Calculated properties

PBE predicts that alpha-TeO₂ has a lattice parameter along the a axis of 4.997 Å and a lattice constant c of 7.654 Å. In experiments on TeO2 (P41212), a = 4.809, c = 7.61 Å (powder X-ray diffraction). r2SCANh predicts that PtCu₃ in No. 221 has a lattice parameter along the a axis of 3.684 Å. In experiments on it, a = 3.682 Å (ordered Cu3Au type). PBEsol gives CsBa₂SnS₄Cl in No. 14 a lattice parameter along the a axis of 9.927 Å, a lattice constant c of 12.422 Å and a ∠(a, c) of 90.89 °. rVV10 predicts that PbHfO3 in Pbam has a lattice parameter along the a axis of 5.906 Å, a cell length b of 11.853 Å and a lattice constant c of 8.278 Å. Measurements on it find a = 5.84, b = 11.7, c = 8.19 Å (single crystal, 295 K, single-crystal X-ray diffraction, on the paper's own axes).